First-principles data

optB88-vdW run on TiReSi [#189], uniaxial strain ∥ [0001]: +3% finished: DOS near EF (about ±0.2 eV) = 0.273 states/eV per atom, E_strain = 9.794 meV atom⁻¹, uniaxial stress (tension positive) = 7.007 GPa
DFT-LDA run on CsCl-type FeRh finished: DOS near EF (about ±0.2 eV) = 1.151 states/eV per atom, mean carrier speed at the Fermi energy = 2.841 10⁵ m/s, spin polarization P close to the Fermi level = -70.64 %, largest single-site spin moment (m_max) = 3.126 Bohr magnetons [measured: ordered moment = 3 μB (CsCl structure, for Fe, neutron scattering)]